DFT results

HSEsol run on InScSi2O7 [C2, no. 5] finished: theoretical widest gap near the Fermi level = 5.376 eV, theoretical gap between filled and empty levels = 5.376 eV
DFT-PBEsol run on PdCo3(100) slab [Imm2, no. 44], 6.4 Å film finished: surface energy = 2.5 J/m²
DFT (LDA) run on alpha-quartz SiO2 [P3_221, no. 154], neutral oxygen interstitial (O_i), 27-atom cell finished: theoretical widest gap near the Fermi level = 4.899 eV, theoretical gap between filled and empty levels = 4.899 eV [experiment: undoped SiO2 (quartz, P3121): band gap 9.0 eV (approximate)]
PBE+D3 run on Na3CuI4 [P-43m] finished: volume = 39 Å³ per atom
r2SCAN+rVV10 run on Pt2KSe3 [R-3m, no. 166], gold dopant on a platinum site (Au_Pt) (6-fold site), 1 in 8 (remark: doubtful: it includes the strain energy of another functional's geometry) finished: substitution energy = 1.7 eV
PBE+D3(BJ) run on HfTiSe4 [C2/m], sheet, 1 layer finished: cleavage energy = 0.5 J/m²
DFT-r2SCAN run on Ga4PAs2Sb [P-42m, no. 111] finished: formation energy = -0.4 eV per atom
LAK run on SnSiO4 [Pc], (010) surface, 16.0 Å film finished: theoretical band gap = 3.4 eV
DFT-PBEsol run on Cu5Pt [P-3m1, no. 164] finished: lattice constant a = 2.615 Å, lattice constant c = 12.37 Å, density = 11.62 g/cm³, mean distance to the nearest neighbour = 2.521 Å, shortest distance between two atoms = 2.500 Å
DFT-PBE run on ordered Sn0.5Si0.5C [P3m1, no. 156] finished: hole mass (harmonic mean over directions) = 0.457 m_e, shear modulus (Hill average) = 113.8 GPa, Young's modulus (Hill average) = 275.6 GPa, elastic constant C11 = 318.9 GPa, elastic constant C12 = 86.26 GPa
DFT-PBE run on Bi2Sb2Se3Te3 [Cm], (010) surface, 8.4 Å film finished: ionization potential = 5.0 eV
DFT-PBE run on cubic TiSrO3 [Pm-3m, no. 221], gallium dopant on a titanium site (Ga_Ti), 1 in 8 finished: substitution energy = 5.7 eV
revPBE run on SnPbSi6 [R3m] finished: theoretical gap between filled and empty levels = 0.000 eV
PW91 run on beta-NaS (remark: doubtful: it includes the strain energy of another functional's geometry) finished: formation energy = -0.9 eV per atom [experiment: formation enthalpy -398 kJ/mol for Na2S2 (powder, 298.15 K, experimental value quoted from the National Bureau of Standards tables)]
MACE-MPA-0 (machine-learned potential) run on Al3InN2As2 [P3m1] finished: shear modulus (Hill average) = 29.33 GPa, Young's modulus (Hill average) = 79.40 GPa, elastic constant C11 = 120.9 GPa, elastic constant C12 = 74.27 GPa, elastic constant C13 = 65.66 GPa, elastic constant C33 = 165.5 GPa
DFT-PBEsol run on RhMnS4 [P21/c], (010) surface, 11.0 Å film (remark: doubtful) finished: surface energy = 1.3 J/m²
DFT-PBEsol run on ordered Mg0.5Zn0.5O [C2/m, no. 12] finished: lattice constant a = 9.951 Å, lattice constant b = 3.002 Å, lattice constant c = 5.183 Å
optB88-vdW run on GeSb2Se4, neutral vacant germanium site (Vac_Ge) in a sheet, 28-atom cell (remark: doubtful) finished: net spin moment of the cell = 0.157 μB, largest spin moment on one atom = 0.031 μB
DFT (LDA) run on Cs2HfCl6 [Fm-3m], (111) surface, 17.9 Å film (remark: doubtful: it includes the strain energy of another functional's geometry) finished: surface energy = 0.1 J/m²
DFT-PBEsol run on W2GeSi3 [Cmmm], neutral Ge-on-Si antisite (next to 1 Ge, 4 Si and 5 W), 24-atom cell finished: mean outward shift of the defect site's first shell of neighbours = 0.022 Å, largest shift of a host atom = 0.026 Å
DFT-HSE06 run on Mg2ZnO3 [P-3m1], (10-10) surface, 10.4 Å film finished: ionization potential = 4.9 eV
DFT-PBEsol run on Ti6BSi2 [P-62m, no. 189] finished: density of states within about 0.4 eV of the Fermi level = 0.700 states/eV per atom
PET-MAD-S 1.6 (machine-learned potential) run on TiVGe2 [Imm2] (remark: doubtful: it relaxed to a cell whose proportions differ from the given one's by over 8%) finished: volume = 15 Å³ per atom
GFN1-xTB (tight binding) run on GeSi4C [P3m1, no. 156] finished: density of states within about 0.4 eV of the Fermi level = 0.095 states/eV per atom
DFT-PBE run on ReMoS4, neutral vacant molybdenum site (Vac_Mo) in a sheet, 36-atom cell finished: density of states within about 0.4 eV of the Fermi level = 0.170 states/eV per atom
DFT-PBEsol run on Hg2AsI [R3m], (11-20) surface, 4.5 Å film finished: ionization potential = 5.6 eV
PET-MAD-S 1.6 (machine-learned potential) run on Ni2LaSi(11-20) slab [R-3m, no. 166], 6.0 Å film finished: surface energy = 1.5 J/m²
DFT-PBEsol run on ordered Sn1.5Ge1.5N4 [R3, no. 146], neutral vacant germanium site (Vac_Ge), 28-atom cell, from the pure elements (remark: doubtful: it includes the strain energy of another functional's geometry) finished: formation energy = 6.7 eV
PET-OMat-S (machine-learned potential) run on BeZrSi(11-20) slab [P6_3/mmc, no. 194], 7.4 Å film finished: surface energy = 2.2 J/m²
DFT-PBEsol run on Cd3S2Se [P3m1, no. 156], neutral cadmium interstitial (Cd_i), 36-atom cell, from the pure elements (remark: doubtful: it includes the strain energy of another functional's geometry) finished: formation energy = 1.5 eV
rev-vdW-DF2 run on WPtPd [Imm2], (100) surface, 5.5 Å film finished: density of states within about 0.2 eV of the Fermi level = 0.536 states/eV per atom
PET-OMAD-S (machine-learned potential) run on ordered Hf0.75Ti0.25N [Pm-3m, no. 221] finished: volume = 11 Å³ per atom